{"formula": "Sr4PbS5", "sg": "I4/m", "xc": "BLYP", "directional harmonic mean hole mass ⟨1/mh*⟩⁻¹ [m0]": 0.444}
{"formula": "W4MoS10", "sg": "R3m, no. 160", "case": "neutral missing tungsten atom (VW) (site 4 of 4), 45-atom host supercell, chemical potentials taken from the elemental phases", "xc": "r2SCAN+D3(BJ)-ATM", "E_form [eV]": 6.09}
{"formula": "Y4Zn3Al", "sg": "Pmmm", "case": "Ca substituting for Y (next to 2 Al and 6 Zn), 1 in 16", "xc": "HSE06 hybrid DFT", "mean density of states in a window of roughly ±0.4 eV centred on EF [states/eV per atom]": 0.566}
{"formula": "Zr3SiN(100) surface", "sg": "Cmcm, no. 63", "case": "thickness t = 5.1 Å", "xc": "GGA-PBEsol", "workfunction [eV]": 3.36}
{"formula": "LaLuO3(11-20) surface", "sg": "P3m1, no. 156", "case": "thickness t = 3.7 Å", "xc": "GGA-PBEsol", "calculated Eg [eV]": 2.92, "measured": "LaLuO3 (Pnma): optical gap = 5.6 eV (at an unstated temperature, on a single crystal)"}
{"formula": "Cs2Te3", "sg": "Immm, no. 71", "case": "substitutional antimony on the tellurium site (SbTe) (4-fold site), 1/21 substitution", "xc": "DFT-LDA", "net spin magnetisation per cell [Bohr magnetons]": 1, "highest spin moment of any atom [Bohr magnetons]": 0.563}
{"formula": "FeGa3", "sg": "P4_2/mnm, no. 136", "case": "substitutional manganese on the gallium site (MnGa) (3-fold site), 1/24 substitution", "xc": "r2SCAN meta-GGA", "remark": "doubtful", "substitutional energy [eV]": 0.82}
{"formula": "Y5Ru2O12", "sg": "C2/m", "case": "Rh substituting for Ru, 1 in 4", "xc": "HSE06 hybrid DFT", "substitutional energy [eV]": 1.23}
{"formula": "Sn4Hg2Se2STe3", "sg": "Pm", "xc": "HSE06 hybrid DFT", "strong-absorption onset (α = 10 μm⁻¹) [eV]": 1.506, "optical reflectivity at a wavelength of 589 nm [%]": 49.63, "index of refraction at 589 nm": 4.392, "absorption index k at 589 nm": 2.409, "index of refraction at 193 nm": 1.272, "absorption index k at 193 nm": 1.697}
{"formula": "La10Sn4O3", "sg": "I4/mmm, no. 139", "case": "neutral missing lanthanum atom (VLa) (site 3 of 4), simulation box of 34 atoms", "xc": "r2SCAN meta-GGA", "largest atomic shift in the host crystal [Å]": 0.278}
{"formula": "In6PAs5", "sg": "R3, no. 146", "xc": "B3LYP", "calculated Eg [eV]": 0.76}
{"formula": "SrCaCo4Ga2B2", "sg": "C2, no. 5", "xc": "MACE-MPA-0 (machine-learned potential)", "incompressibility [GPa]": 101}